cubic spinel cadmium indate, biaxially strained by +2.4% in the (111) plane | hybrid DFT (HSE06) | computed smallest direct gap 2.433 eV | energy relative to the unstrained cell 12.19 meV/atom | mean in-plane stress, positive in tension 5.737 GPa
rhombohedral ordered PbS$_{0.8}$Te$_{0.2}$ in R$\bar{3}$m, biaxially strained by +2% in the (11$\bar{2}$0) plane | PBE0 | computed band gap 1.37 eV
orthorhombic Ga$_{5}$P$_{3}$Se$_{3}$ in Pmm2 | PET-OMAD-S (machine-learned potential) | lowest optical phonon at the zone centre (negative if imaginary) 44.94 cm⁻¹ | mean lattice thermal conductivity at 300 K 8.022 W/(m K) | mean lattice thermal conductivity at 300 K with a single isotope of each element 8.391 W/(m K)
orthorhombic Cu$_{2}$I$_{5}$Rb$_{3}$ in Immm | DFT (r2SCAN) | electron effective mass 0.40 electron masses
orthorhombic Al$_{3}$AsP$_{2}$ in C222 | r2SCAN+SOC | volume 21.3 Å³ per atom
hexagonal AsCaInO in P6$_{3}$mc | DFT (PBEsol) (remark: without LO-TO splitting) | highest zone-center phonon 544 cm⁻¹
monoclinic silica in C2, +1.5% [100] uniaxial strain | DFT (r2SCAN) | lowest optical phonon at the zone centre (negative if imaginary) 53.84 cm⁻¹ | mean electronic relative permittivity 1.974 | long-wavelength refractive index (mean over directions) 1.405; vs lab value: unstrained SiO2 (amorphous): electronic permittivity = 2.25; unstrained SiO2 (quartz, P3121): refractive index = 1.553 (at 589.3 nm, 293 K)
tetragonal IrRuSr$_{4}$ in P4/mmm | BLYP (remark: doubtful: the cell and its end members may not have kept one structure) | energy of mixing from Sr2Ir and Sr2Ru in the Fm-3m structure -5.824 meV/atom
tetragonal BiIn$_{2}$Pt$_{4}$SbTi$_{4}$ in I$\bar{4}$, +1.5% [110] uniaxial strain | hybrid DFT (HSE06) | computed smallest direct gap 1.165 eV
rhombohedral InPbSb$_{2}$ in R$\bar{3}$m | DFT-LDA | computed band gap 0.00 eV
tetragonal Rh$_{4}$Ru$_{2}$Sc$_{3}$Zr$_{3}$ in I4/mmm | hybrid DFT (HSE06) | lowest optical phonon at the zone centre (negative if imaginary) 92.73 cm⁻¹
rhombohedral Cl$_{6}$NiSr in R$\bar{3}$m | hybrid DFT (HSE06) (remark: doubtful: it relaxed to a cell whose proportions differ from the given one's by over 8%) | bulk modulus 7 GPa
rhombohedral C$_{5}$Mo$_{2}$Si$_{2}$Ti in R3m, +2% (0001) biaxial strain, out-of-plane dimension fixed | DFT (r2SCAN) | lowest optical phonon at the zone centre (negative if imaginary) 69.69 cm⁻¹
orthorhombic ordered ScAgAl$_{0.25}$Ga$_{0.75}$ in Imm2 | hybrid DFT (HSE06) | density of states within about 0.4 eV of the Fermi level 0.493 states/eV per atom
monoclinic Mo$_{3}$S$_{4}$Se$_{2}$ in Cm | r2SCAN+rVV10 | volume 19.6 Å³ per atom
1T-hafnium diselenide in P$\bar{3}$m1, shear strain of +1.5% between the [1$\bar{1}$00] and [0001] directions | optB86b-vdW | computed smallest direct gap 1.371 eV; vs lab value: unstrained HfSe2 (1T, P-3m1): smallest direct gap = 2.02 eV (reflectivity)
orthorhombic Al$_{2}$InP$_{3}$ in Imm2 | DFT (PBEsol) | longitudinal speed of sound in a polycrystal 6.379 km/s | transverse speed of sound in a polycrystal 3.516 km/s | elastic Debye temperature 416.7 K
cubic rubidium hexaiodotellurate in Fm$\bar{3}$m | EV93 | mean electronic relative permittivity 4.782 | long-wavelength refractive index (mean over directions) 2.187 | birefringence (extraordinary less ordinary index) 0.000
NbZrTa2Si2 in I4mm | DFT (r2SCAN) (remark: without LO-TO splitting) | highest zone-center phonon 397 cm⁻¹
trigonal C$_{4}$SiTi$_{2}$V in P3m1, -0.5% [11$\bar{2}$0] uniaxial strain | DFT (r2SCAN) | lowest optical phonon at the zone centre (negative if imaginary) 94.40 cm⁻¹
monoclinic AsBa$_{3}$Br$_{3}$P$_{2}$Sr$_{3}$ in Cm | optB88-vdW (remark: doubtful: it includes the strain energy of another functional's geometry) | formation energy -1.81 eV per atom
tetragonal BaCuFP in P4/nmm, lattice fixed to that of BaMnPF | WC | density of states within about 0.2 eV of the Fermi level 0.472 states/eV per atom
orthorhombic ordered KBr$_{0.75}$Cl$_{0.25}$ in Imm2 | DFT (r2SCAN) | volume 43.3 Å³ per atom
tetragonal Au$_{2}$RhSc in P4/mmm | BEEF-vdW (remark: without LO-TO splitting) | highest zone-center phonon 209 cm⁻¹
trigonal C$_{4}$HfSiZr$_{2}$ in P3m1, biaxially strained by +1.5% in the (11$\bar{2}$0) plane | DD-r2SCANH | computed band gap 1.25 eV
orthorhombic ordered Mg$_{0.5}$Zn$_{0.5}$Pd in Cmmm | DFT (PBEsol) | phonon-limited resistivity at 300 K 4.2 μΩ cm
monoclinic AlAsPTl in Cc | DFT (PBEsol) | formation energy -0.15 eV per atom
monoclinic I$_{6}$Mg$_{2}$Pb in C2/m | r2SCAN+rVV10 | formation energy -1.32 eV per atom
B3N2P in C222 | GW (G₀W₀@r2SCAN) | computed smallest direct gap 2.557 eV
Ga3NPSb in P3m1 | hybrid DFT (HSE06) | formation energy -0.02 eV per atom
hexagonal molybdenum diboride in P6$_{3}$/mmc | rSCAN | computed band gap 0.00 eV; vs lab value: MoB2 (phase not stated): band gap = 0 eV (a metal, no gap)
trigonal ordered In$_{0.25}$Ga$_{0.5}$Al$_{0.25}$As in P3m1 | GFN1-xTB (tight binding) | volume 23.7 Å³ per atom